DFT (PBE) predicts that zirconium silicon sulfide (ZrSiS) (P4/nmm, No. 129) (remark: without LO-TO splitting) has a highest phonon wavenumber at q = 0 (without LO–TO splitting) of 339 cm⁻¹. In experiments on it, the highest zone-centre phonon is 347 cm⁻¹ (tetragonal PbFCl-type, single crystal, 300 K, Raman spectroscopy).
r2SCAN+D4 gives monoclinic gallium monotelluride (C2/m, No. 12) (remark: without LO-TO splitting) a highest phonon wavenumber at q = 0 (without LO–TO splitting) of 285 cm⁻¹. In experiments on it, the highest zone-centre phonon is 283.8 cm⁻¹ (monoclinic, angle-resolved polarized Raman).